DFT results

Q: What does PET-MAD-S 1.6 (machine-learned potential) give for KYF₄ (R-3m, no. 166) (-1.2% uniaxial deformation along [11-20])?
A: The volume is 16 Å^3/atom.
Measurements on unstrained KYF4 (P32) find a volume of 16.39 Å³/atom (293 K, diffraction).

Q: What does DFT (PBEsol) give for Cr₃MoAs₄ (P2/m, no. 10)?
A: The D_calc is 7.316 g cm⁻³, the average nearest-neighbor distance is 2.473 Å, the a is 5.692 Å, the lattice parameter b is 3.556 Å, the c is 6.187 Å and the conventional unit-cell parameter β is 90.02 degrees.

Q: What does PBE+U give for Rb₂Ni₂Ta₄O₁₃ (C2/m, no. 12)?
A: The E_f is -2.8 eV per atom.

Task: estimate the RPBE result for ordered HgS₀.₅Se₀.₅ (Amm2, no. 38) (external pressure of 1 GPa).
Answer: near-Fermi-level density of states (DOS, window half-width ≈ 0.2 eV) 0.370 states/eV per atom and mean magnitude of the group velocity on the Fermi surface 5.411 10⁵ m/s

Task: estimate the PBE0 result for WMoS₂Se₂ (P-6m2, no. 187) (external pressure of 6 GPa).
Answer: theoretical bandgap energy 1.6 eV
Experimentally, WMoS2Se2 (alloy, P63/mmc) has an optical gap of 1.74 eV (nanostructure, UV-Vis absorbance).

Q: What does DFT (r2SCAN) give for Cs₂ZrBr₃I₃ (R3m, no. 160) (remark: doubtful)?
A: The electron effective mass is 1.55 mₑ.

Q: What does DFT (PBE) give for rutile-type FeF₂ (+2.25% [110]/[001] shear strain) (remark: without LO-TO splitting)?
A: The highest Γ-point phonon frequency is 460 cm^-1.
Experiment gives unstrained FeF2 (P42/mnm) a highest zone-centre phonon of 496 cm⁻¹ (polarized Raman scattering at room temperature).

Task: estimate the DFT (PBEsol) result for β-Zn₂P₂O₇.
Answer: electron effective mass 0.41 mₑ

Task: estimate the LAK result for Ga₂InN₃ (Immm, no. 71).
Answer: theoretical lowest direct bandgap 1.544 eV

Q: What does optB88-vdW give for ordered Sn₀.₅Si₀.₅Pb₂ (P3m1, no. 156) (external pressure of 1.5 GPa)?
A: The volume is 37 Å^3/atom.

Task: estimate the DFT (PBEsol) result for Hg₆S₅Se (P3m1, no. 156).
Answer: frequency of the lowest Γ-point optical mode (negative values denote imaginary frequencies) 17.22 cm^-1

Q: What does DFT (PBEsol) give for WO3 (P4/nmm) (+1.5% biaxial strain in the (001) plane, other dimensions held)?
A: The theoretical lowest direct bandgap is 0.504 eV.
Experimentally, unstrained WO3 (P21/c) has a smallest direct gap of 3.5 eV (direct optical gap, photoelectrochemical).

Q: What does DFT-LDA give for PbSe (Cmcm, no. 63) (remark: doubtful: the k-points may have missed a band edge, or a crossing of bands)?
A: The theoretical lowest direct bandgap is 0.647 eV.
Experiment gives PbSe (rocksalt, Fm-3m) a smallest direct gap of 0.29 eV (300 K).

Q: What does DFT (PBE) give for Fe₂SiO₄ (Fmm2, no. 42)?
A: The largest local spin magnetic moment μ_spin is 3.407 Bohr magnetons.
Experimentally, Fe2SiO4 (fayalite, Pnma) has an ordered moment of 3.88 μB (for Fe, 10 K, M1 site, canted, neutron diffraction).

Q: What does PBE+D3(BJ) give for In₅GaBi₆ (P-4m2, no. 115)?
A: The theoretical bandgap energy is 0.0 eV.

Q: What does DFT (PBEsol) give for ordered ZnSe₀.₄Te₀.₆ (R3m, no. 160)?
A: The orientationally averaged effective hole mass (harmonic average) is 0.191 mₑ.

Q: What does PET-MAD-S 1.6 (machine-learned potential) give for ordered Ge₀.₃Si₀.₇ (Cm, no. 8) ((100)-plane biaxial strain: +2%)?
A: The volume is 21 Å^3/atom.

Q: What does DFT (PBEsol) give for MgCd2Zn2Te5 (Imm2) (-1% biaxial strain in the (001) plane)?
A: The volume is 31 Å^3/atom.

Task: estimate the PBE+D3(BJ) result for BiSb₅Te₆ (P3m1, no. 156) (-0.5% uniaxial deformation along [11-20]).
Answer: volume 31 Å^3/atom

Q: What does PET-OMat-S (machine-learned potential) give for orthorhombic MgSiN2 (Pna21) (+2.4% biaxial strain in the (010) plane)?
A: The E_strain is 11.38 meV per atom and the average in-plane stress (tensile positive) is 6.964 GPa.

Q: What does DFT (r2SCAN) give for Li₆SbBi (R-3m, no. 166) ((0001)-plane biaxial strain: +0.5%)?
A: The volume is 18 Å^3/atom.

Q: What does PET-OMat-S (machine-learned potential) give for Hf₃Co₄Ni₂Si₆ (C2/m, no. 12)?
A: The ΘD (elastic) is 436.9 K.

Q: What does MS2 give for HfGeO₄ (P-4m2, no. 115)?
A: The volume is 10 Å^3/atom.
In experiments on HfGeO4 (I41/a), the volume is 10.34 Å³/atom (diffraction).

Task: estimate the SevenNet-0 (machine-learned potential) result for Mg₃SeTe₂ (I-4m2, no. 119).
Answer: frequency of the lowest Γ-point optical mode (negative values denote imaginary frequencies) 50.76 cm^-1

Task: estimate the DFT (PBE) result for a two-dimensional (2D) nanosheet of SnGeSb₄Te₈ (in-plane uniaxial ε = +1.6%, ⊥ shortest lattice translation) (remark: doubtful: the k-points may have missed a band edge, or a crossing of bands).
Answer: valence band maximum below the vacuum level 5.1 eV

Task: estimate the DFT (PBE) result for CuPt-type In₀.₅Ga₀.₅As ((0001)-plane biaxial strain: +0.5%).
Answer: frequency of the lowest Γ-point optical mode (negative values denote imaginary frequencies) 49.06 cm^-1

Task: estimate the DFT (PBEsol) result for InGaAlP₃ (Imm2, no. 44) (remark: doubtful).
Answer: electron effective mass 0.17 mₑ

Q: What does PBE+D3(BJ) give for ZrSe₂ (P-3m1, no. 164) (external pressure of 3 GPa)?
A: The bulk elastic modulus is 56 GPa.

Q: What does SevenNet-l3i5 (machine-learned potential) give for a sheet of VOCl (+2% biaxial strain in its plane)?
A: The E_strain is 6.717 meV per atom and the average in-plane stress (tensile positive) is 2.423 N/m.

Task: estimate the MACE-MPA-0 (machine-learned potential) result for In₄P₂BiSb (R3m, no. 160).
Answer: frequency of the lowest Γ-point optical mode (negative values denote imaginary frequencies) 25.25 cm^-1

Q: What does DFT (r2SCAN) give for ordered AlP₀.₅As₀.₅ (R3m, no. 160)?
A: The theoretical bandgap energy is 1.7 eV.

Task: estimate the DFT (PBEsol) result for K₂CdZnBi₂ (P-6m2, no. 187).
Answer: bulk elastic modulus 21 GPa